Computed values

DFT (PBE) run on tetragonal Fe3Co2Ni intermetallic [P4/mmm, No. 123], +2% uniaxial strain along [001] (remark: doubtful: the average over energy may be far from the value at the Fermi level itself, and can even change the other way) finished: density of electronic states g(E) within roughly 0.2 eV on either side of the Fermi level = 1.023 states/eV per atom, spin polarisation of the electronic states near the Fermi level = -73.29 %
DFT (PBE) run on monoclinic InAuH2O4 [Pm, No. 6], on the lattice of YAuH2O4 finished: density of electronic states g(E) within roughly 0.2 eV on either side of the Fermi level = 0.257 states/eV per atom
DFT (PBE) run on monoclinic RhCo4Ni intermetallic [Cm, No. 8] finished: density of electronic states g(E) within roughly 0.2 eV on either side of the Fermi level = 1.011 states/eV per atom, spin polarisation of the electronic states near the Fermi level = -53.40 %, maximum site-projected spin moment = 1.757 Bohr magnetons
PW91 run on TiMoAl4 [Amm2] finished: density of electronic states g(E) within roughly 0.2 eV on either side of the Fermi level = 0.473 states/eV per atom
DFT-LDA run on trigonal Zr3STe5 [P3m1, No. 156] finished: density of electronic states g(E) within roughly 0.2 eV on either side of the Fermi level = 0.306 states/eV per atom
PW91 run on cubic Pd3Rh intermetallic [Pm-3m, No. 221] finished: density of electronic states g(E) within roughly 0.2 eV on either side of the Fermi level = 1.947 states/eV per atom
DFT (PBEsol) run on Ag3Se2 [P-421m], on the lattice of Cu3Se2 finished: density of electronic states g(E) within roughly 0.2 eV on either side of the Fermi level = 0.685 states/eV per atom
revPBE run on trigonal ReTe2 (rhenium telluride) [P-3m1, No. 164] finished: density of electronic states g(E) within roughly 0.2 eV on either side of the Fermi level = 0.624 states/eV per atom, mean magnitude of the group velocity on the Fermi surface = 3.559 10⁵ m/s, spin polarisation of the electronic states near the Fermi level = 60.12 %, maximum site-projected spin moment = 0.987 Bohr magnetons
DFT-LDA run on trigonal TaSnSe4 (tantalum tin selenide) [P-3m1, No. 164] finished: density of electronic states g(E) within roughly 0.2 eV on either side of the Fermi level = 0.344 states/eV per atom
r2SCAN meta-GGA run on trigonal TaNbN (tantalum niobium nitride) [P3m1, No. 156] finished: density of electronic states g(E) within roughly 0.2 eV on either side of the Fermi level = 0.404 states/eV per atom, mean magnitude of the group velocity on the Fermi surface = 6.234 10⁵ m/s
LAK run on trigonal HgZnBiBr (mercury zinc bismuth bromide) [P3m1, No. 156] finished: density of electronic states g(E) within roughly 0.2 eV on either side of the Fermi level = 0.171 states/eV per atom, mean magnitude of the group velocity on the Fermi surface = 3.322 10⁵ m/s
DFT (PBE) run on monoclinic Ta6Mo intermetallic [C2/m, No. 12], +3% uniaxial strain along [010], other dimensions held finished: density of electronic states g(E) within roughly 0.2 eV on either side of the Fermi level = 1.129 states/eV per atom
DFT (PBE) run on trigonal TaW3N4 (tantalum tungsten nitride) [P-3m1, No. 164] finished: density of electronic states g(E) within roughly 0.2 eV on either side of the Fermi level = 0.298 states/eV per atom
PBEsol+D3(BJ) run on hexagonal Zn5Ga intermetallic [P-6m2, No. 187], -4.5% uniaxial strain along [1-100], other dimensions held (remark: doubtful: the k-mesh, or the interpolation on it, may be too coarse) finished: density of electronic states g(E) within roughly 0.2 eV on either side of the Fermi level = 0.260 states/eV per atom
DFT (PBE) run on orthorhombic SrRuO3 (strontium ruthenium oxide) [Imma, No. 74] finished: density of electronic states g(E) within roughly 0.2 eV on either side of the Fermi level = 0.411 states/eV per atom, spin polarisation of the electronic states near the Fermi level = -38.12 %, maximum site-projected spin moment = 1.264 Bohr magnetons; vs measured: SrRuO3 (Pnma): ordered moment = 1.4 μB (for Ru, neutron powder diffraction)
DFT (PBEsol) run on orthorhombic Mn2CuAl intermetallic [Pmmm, No. 47] finished: density of electronic states g(E) within roughly 0.2 eV on either side of the Fermi level = 0.804 states/eV per atom, mean magnitude of the group velocity on the Fermi surface = 3.146 10⁵ m/s, spin polarisation of the electronic states near the Fermi level = -35.93 %, maximum site-projected spin moment = 2.628 Bohr magnetons
PW91 run on TiSSe, freestanding sheet finished: density of electronic states g(E) within roughly 0.2 eV on either side of the Fermi level = 0.260 states/eV per atom
DFT-LDA run on CuIn2GeO6 [P-6m2], -1.5% biaxial strain in the (11-20) plane finished: density of electronic states g(E) within roughly 0.2 eV on either side of the Fermi level = 0.202 states/eV per atom, energy difference ΔE with respect to the unstrained lattice = 4.965 meV per atom, mean biaxial stress (tension positive) = 1.071 GPa
rSCAN run on hcp Ru [P63/mmc] finished: density of electronic states g(E) within roughly 0.2 eV on either side of the Fermi level = 0.783 states/eV per atom, mean magnitude of the group velocity on the Fermi surface = 6.683 10⁵ m/s
DFT-LDA run on NiAs-type MnTe, -3% biaxial strain in the (0001) plane (remark: doubtful) finished: density of electronic states g(E) within roughly 0.2 eV on either side of the Fermi level = 0.221 states/eV per atom
DFT (PBEsol) run on orthorhombic In3AlSb3As [Pmmm, No. 47], +1.6% uniaxial strain along [100], other dimensions held finished: density of electronic states g(E) within roughly 0.2 eV on either side of the Fermi level = 0.544 states/eV per atom
r2SCAN+rVV10 run on tetragonal BaTi2HfO6 (barium titanium hafnium oxide) [P4/mmm, No. 123] finished: density of electronic states g(E) within roughly 0.2 eV on either side of the Fermi level = 0.455 states/eV per atom
WC run on cubic LaPdSn intermetallic [F-43m, No. 216] finished: density of electronic states g(E) within roughly 0.2 eV on either side of the Fermi level = 1.727 states/eV per atom, mean magnitude of the group velocity on the Fermi surface = 1.873 10⁵ m/s
r2SCAN+rVV10 run on Pt3SSe5 [P3m1] finished: density of electronic states g(E) within roughly 0.2 eV on either side of the Fermi level = 0.171 states/eV per atom